At the GGA-PBEsol level, trigonal GaBSb$_2$ in P3m1 shows an average volume per atom of 22.9 Å^3/atom.

According to MACE-MPA-0+D3(BJ) (machine-learned potential), cuprite-type Ag$_2$O (biaxially strained by +1.6% in the (110) plane) has an average volume per atom of 18.0 Å^3/atom. Experimentally, unstrained Ag2O (Pn-3m) has a volume of 17.50 Å³/atom (diffraction).